DFT results

LuScTa2Se8 (Cm, #8) / PBE / length of lattice vector a: 19.30 Å / unit-cell edge length b: 5.021 Å / length of lattice vector c: 6.853 Å / density ρ: 6.078 g/cm^3 / ⟨dNN⟩: 2.526 Å / conventional-cell β: 93.29 degrees
HfNb2TiC4 (C2/m), -1.5% biaxial strain in the (100) plane / r2SCAN / length of lattice vector a: 10.62 Å / unit-cell edge length b: 3.123 Å / length of lattice vector c: 5.408 Å / density ρ: 8.649 g/cm^3 / ⟨dNN⟩: 2.204 Å / smallest first-neighbour distance of titanium: 2.208 Å
AuHgPbP2 (Cm, #8), -2.4% uniaxial strain parallel to [001] / PBEsol / length of lattice vector a: 11.40 Å / unit-cell edge length b: 3.234 Å / length of lattice vector c: 12.25 Å / density ρ: 10.16 g/cm^3 / ⟨dNN⟩: 2.475 Å / smallest first-neighbour distance of lead: 2.911 Å
In4PAs3 (Cmmm) / PBE / length of lattice vector a: 8.095 Å / unit-cell edge length b: 11.42 Å / length of lattice vector c: 4.006 Å / density ρ: 6.414 g/cm^3 / ⟨dNN⟩: 2.824 Å
AlGaAs2 (P-4m2, #115), +1.6% isotropic strain within the (001) plane / PBEsol / length of lattice vector a: 4.079 Å / length of lattice vector c: 16.71 Å / density ρ: 4.417 g/cm^3 / ⟨dNN⟩: 2.469 Å / smallest first-neighbour distance of gallium: 2.467 Å / longest Ga bond length in the first coordination shell: 2.471 Å
ScTaO4 (P-4m2), at 2 GPa / LDA / length of lattice vector a: 3.454 Å / length of lattice vector c: 5.055 Å / density ρ: 7.981 g/cm^3 / ⟨dNN⟩: 2.006 Å / smallest first-neighbour distance of scandium: 2.039 Å / longest Sc bond length in the first coordination shell: 2.039 Å
KRbFBr (Pmmm, #47), at 1 GPa / PBEsol / length of lattice vector a: 3.744 Å / unit-cell edge length b: 4.900 Å / length of lattice vector c: 5.531 Å / density ρ: 3.657 g/cm^3 / ⟨dNN⟩: 3.083 Å / smallest first-neighbour distance of potassium: 3.083 Å
Ti2Sn2S7Se, two-dimensional crystal / PBEsol / length of lattice vector a: 6.265 Å / unit-cell edge length b: 6.974 Å / ⟨dNN⟩: 2.457 Å / vertical height h between the lowest and highest atoms: 3.030 Å / smallest first-neighbour distance of titanium: 2.375 Å / longest Ti bond length in the first coordination shell: 2.630 Å
Ga3Al3As5Sb (P3m1, #156), +1% isotropic strain within the (0001) plane / PBEsol / length of lattice vector a: 4.104 Å / length of lattice vector c: 19.80 Å / density ρ: 4.521 g/cm^3 / ⟨dNN⟩: 2.470 Å / smallest first-neighbour distance of aluminum: 2.461 Å / longest Al bond length in the first coordination shell: 2.493 Å
Ag4FeNi3O8 (C2/m, #12) / PBE+U / length of lattice vector a: 10.57 Å / unit-cell edge length b: 6.010 Å / length of lattice vector c: 7.124 Å / conventional-cell β: 120.4 degrees
LiAgFeTe2 (C2/m) / PBEsol (remark: not the ground state) / length of lattice vector a: 7.674 Å / unit-cell edge length b: 7.500 Å / length of lattice vector c: 5.337 Å / density ρ: 5.629 g/cm^3 / ⟨dNN⟩: 2.677 Å / conventional-cell β: 125.1 degrees
Ge5C7 (P3m1), -1% biaxial strain in the (0001) plane / rVV10 / length of lattice vector a: 2.950 Å / length of lattice vector c: 18.63 Å / density ρ: 5.290 g/cm^3 / ⟨dNN⟩: 1.822 Å / smallest first-neighbour distance of carbon: 1.493 Å / longest C bond length in the first coordination shell: 1.929 Å
Nb7Co6 (R-3m, #166) / PBEsol / length of lattice vector a: 4.917 Å / length of lattice vector c: 25.78 Å / density ρ: 9.267 g/cm^3 / ⟨dNN⟩: 2.516 Å
CoAg2Al5 (P-3m1, #164), +0.8% uniaxial strain parallel to [0001] / PBE / length of lattice vector a: 2.860 Å / length of lattice vector c: 17.77 Å / density ρ: 5.401 g/cm^3 / ⟨dNN⟩: 2.701 Å / smallest first-neighbour distance of aluminum: 2.446 Å / longest Al bond length in the first coordination shell: 2.905 Å
NaCdSb (Pnma, #62) / r2SCAN / length of lattice vector a: 7.992 Å / unit-cell edge length b: 4.745 Å / length of lattice vector c: 8.524 Å / density ρ: 5.285 g/cm^3 / ⟨dNN⟩: 2.997 Å / smallest first-neighbour distance of cadmium: 2.890 Å
La2Cr7Ni (I4_1md, #109) / PBE / length of lattice vector a: 5.682 Å / length of lattice vector c: 20.49 Å
MoPt2Si3 (Pmc2_1, #26), +2% uniaxial strain parallel to [100] / r2SCAN / length of lattice vector a: 3.562 Å / unit-cell edge length b: 9.140 Å / length of lattice vector c: 5.474 Å / density ρ: 10.63 g/cm^3 / ⟨dNN⟩: 2.441 Å / smallest first-neighbour distance of silicon: 2.388 Å [experiment: MoPt2Si3 (Pmc21): a = 3.484, b = 9.151, c = 5.482 Å (293 K, diffraction, on the paper's own axes)]
CsPbClI2 (Pmmm), at 4 GPa / PBE / length of lattice vector a: 4.255 Å / unit-cell edge length b: 5.446 Å / length of lattice vector c: 8.218 Å / density ρ: 5.488 g/cm^3 / ⟨dNN⟩: 3.129 Å / smallest first-neighbour distance of lead: 2.723 Å
ErNi4P2 (P42/mnm) / PBE / length of lattice vector a: 7.053 Å / length of lattice vector c: 3.595 Å
B20 RuGe, at 2 GPa / r2SCAN / length of lattice vector a: 4.840 Å / density ρ: 10.18 g/cm^3 / ⟨dNN⟩: 2.447 Å / smallest first-neighbour distance of ruthenium: 2.447 Å / longest Ru bond length in the first coordination shell: 2.471 Å / change in cell volume: -1.037 % [experiment: RuGe (cubic, P213) at ambient pressure: a = 4.85 Å]
InSb (P-6m2) / PBE / length of lattice vector a: 3.395 Å / length of lattice vector c: 5.549 Å / density ρ: 7.090 g/cm^3 / ⟨dNN⟩: 3.395 Å [experiment: InSb (F-43m): density 5.775 g/cm³ (298 K)]
WMoO6 (P21), +0.8% biaxial strain in the (001) plane / PBEsol / length of lattice vector a: 3.934 Å / unit-cell edge length b: 7.502 Å / length of lattice vector c: 7.572 Å / density ρ: 5.584 g/cm^3 / ⟨dNN⟩: 1.779 Å / smallest first-neighbour distance of oxygen: 1.730 Å
In2CuSn (P3m1, #156) / PBE / length of lattice vector a: 3.462 Å / length of lattice vector c: 9.174 Å / density ρ: 7.184 g/cm^3 / ⟨dNN⟩: 2.888 Å
K3HoV2O8 (P-3m1) / PBE+U / length of lattice vector a: 5.999 Å / length of lattice vector c: 7.679 Å [experiment: a = 5.849, c = 7.574 Å (293 K, diffraction)]